## ordered ZnTe0.75S0.25 (space group No. 31)
r2SCANh results
electronic contribution to the dielectric constant: 6.81
frequency of the lowest Γ-point optical mode: 46 cm^-1
highest phonon frequency at Γ with the non-analytical term correction: 311 cm^-1

## Ba2Sr(BO3)2 (space group No. 15)
r2SCAN0 results
electronic contribution to the dielectric constant: 2.84
frequency of the lowest Γ-point optical mode: 38 cm^-1
highest phonon frequency at Γ with the non-analytical term correction: 1379 cm^-1

## NaLi5Zn3Se3S3 (space group No. 157)
r²SCAN results
electronic contribution to the dielectric constant: 4.92
frequency of the lowest Γ-point optical mode: 93 cm^-1
highest phonon frequency at Γ with the non-analytical term correction: 433 cm^-1
mean polar phonon frequency: 177 cm^-1

## GeSiB2As4O13 (space group No. 4)
HSE06 results
electronic contribution to the dielectric constant: 2.51
frequency of the lowest Γ-point optical mode: 15 cm^-1
highest phonon frequency at Γ with the non-analytical term correction: 1445 cm^-1

## Rb2TaNbO6 (space group I4mm)
r²SCAN results
electronic contribution to the dielectric constant: 4.77
frequency of the lowest Γ-point optical mode: -24 cm^-1
highest phonon frequency at Γ with the non-analytical term correction: 879 cm^-1

## Sr2ThSi2O8 (space group No. 166)
r²SCAN results
electronic contribution to the dielectric constant: 3.54

## BiB2S4 (space group No. 126)
r²SCAN results
electronic contribution to the dielectric constant: 7.14
frequency of the lowest Γ-point optical mode: 48 cm^-1
highest phonon frequency at Γ with the non-analytical term correction: 799 cm^-1
lowest IR-active phonon frequency: 88 cm^-1
static birefringence Δn(0): 1.05

## MnVO3-II
HSE06, on the structure from r2SCAN+U results
electronic contribution to the dielectric constant: 6.69

## Ba9La2Ti12O36 (space group No. 156)
r²SCAN results
electronic contribution to the dielectric constant: 5.45
frequency of the lowest Γ-point optical mode: 65 cm^-1
highest phonon frequency at Γ with the non-analytical term correction: 801 cm^-1
mean polar phonon frequency: 105 cm^-1

## rock-salt GaN (space group Fm-3m)
r2SCANh results
electronic contribution to the dielectric constant: 6.86
frequency of the lowest Γ-point optical mode: 262 cm^-1
highest phonon frequency at Γ with the non-analytical term correction: 696 cm^-1
measured: GaN (P63mc): electronic permittivity 5.35

## Mn2TiO6 (space group C2/m)
PBEsol+U results
electronic contribution to the dielectric constant: 8.38
frequency of the lowest Γ-point optical mode: 108 cm^-1
highest phonon frequency at Γ with the non-analytical term correction: 783 cm^-1
lowest IR-active phonon frequency: 108 cm^-1
static birefringence Δn(0): 4.95

## SiB8O8F12 (space group No. 1)
r²SCAN results
electronic contribution to the dielectric constant: 1.80
frequency of the lowest Γ-point optical mode: 28 cm^-1
highest phonon frequency at Γ with the non-analytical term correction: 1416 cm^-1

## Mg4MnTe4S (space group No. 82)
HSE06, on the structure from r2SCAN+rVV10 results
electronic contribution to the dielectric constant: 5.01

## Bi2Ti2O7 (space group P41212)
r2SCANh results
electronic contribution to the dielectric constant: 6.14
frequency of the lowest Γ-point optical mode: -53 cm^-1
highest phonon frequency at Γ with the non-analytical term correction: 807 cm^-1

## ZrSi2O6 (space group C2/c)
r²SCAN results
electronic contribution to the dielectric constant: 2.99
frequency of the lowest Γ-point optical mode: 96 cm^-1
highest phonon frequency at Γ with the non-analytical term correction: 1186 cm^-1

## BaTaNbO6 (space group No. 2)
r2SCANh results
electronic contribution to the dielectric constant: 3.66
frequency of the lowest Γ-point optical mode: 42 cm^-1
highest phonon frequency at Γ with the non-analytical term correction: 799 cm^-1

## Cs2MnZrTa2O6F6 (space group No. 12)
PBEsol+U results
electronic contribution to the dielectric constant: 3.38
lowest optical phonon frequency: -58 cm^-1
highest phonon frequency at Γ with the non-analytical term correction: 906 cm^-1
largest principal Born effective charge of Zr: 8.22 e
greatest of the three principal refractive indices: 1.94

## Li2CuTiO4 (space group No. 12)
HSE06, on the structure from r2SCAN+U results
electronic contribution to the dielectric constant: 4.16

## ordered PbZr0.5Ti0.5O3 (space group No. 160)
HSE06 results
electronic contribution to the dielectric constant: 5.64
frequency of the lowest Γ-point optical mode: 40 cm^-1
highest phonon frequency at Γ with the non-analytical term correction: 815 cm^-1
measured: PbZr0.5Ti0.5O3 (perovskite, P4mm): electronic permittivity 5.64 (film, spectroscopic ellipsometry)

## Sr2B6O11 (space group P-1)
r²SCAN results
electronic contribution to the dielectric constant: 2.45

## NaSrP (space group No. 189)
r²SCAN results
electronic contribution to the dielectric constant: 6.71

## InSb2S4Cl (space group No. 12)
r²SCAN results
electronic contribution to the dielectric constant: 5.50

## CaB2O4 (space group Pbcn)
r²SCAN results
electronic contribution to the dielectric constant: 2.73
frequency of the lowest Γ-point optical mode: 74 cm^-1
highest phonon frequency at Γ with the non-analytical term correction: 1604 cm^-1

## CuAu-ordered GaAlAs2 (space group P-4m2)
r2SCANh results
electronic contribution to the dielectric constant: 9.20
frequency of the lowest Γ-point optical mode: 96 cm^-1
highest phonon frequency at Γ with the non-analytical term correction: 400 cm^-1